PBEsol gives FeNi2Au [R-3m] (+1.5% biaxial strain in the (0001) plane, other dimensions held) a theoretical energy band gap of 0.0 eV. sX-LDA gives β-HgS [F-43m] (-3.6% uniaxial strain along [111], other dimensions held) a theoretical energy band gap of 0.2 eV. In the lab, HgS (F-43m) shows an optical gap of 0.54 eV (film, absorption edge from transmission and reflection). DD-r2SCANH predicts that MgLi2TiS4 [#121] has a theoretical energy band gap of 3.8 eV. r2SCAN+D3(BJ) gives trigonal Se [#154] a theoretical energy band gap of 1.1 eV. When it is measured, the band gap is 1.8 eV (hexagonal selenium, quoted experimental value). rev-vdW-DF2 predicts that Cd4GeSiO8 [#10] has a theoretical energy band gap of 0.6 eV. rVV10 predicts that La4PdCuZn2 [P-6m2] has a theoretical energy band gap of 0.0 eV. HSEsol predicts that Zn4SnTe4Se [Cm] has a theoretical energy band gap of 1.5 eV. LDA predicts that InAlPSb [P21/m] (+1% biaxial strain in the (001) plane) has a theoretical energy band gap of 0.0 eV. HSE06 gives IrAg7 [Fm-3m] (at 3 GPa) a theoretical energy band gap of 0.0 eV. PBEsol gives In2Au4SbBi [#22] a theoretical energy band gap of 0.0 eV. HSE06 gives Hg2MgSSe2 [P-3m1] (on the lattice of Cd2MgSSe2) a theoretical energy band gap of 0.0 eV. RS-DDH predicts that pyrochlore-type La2Zr2O7 (-1.2% biaxial strain in the (111) plane) has a theoretical energy band gap of 6.2 eV.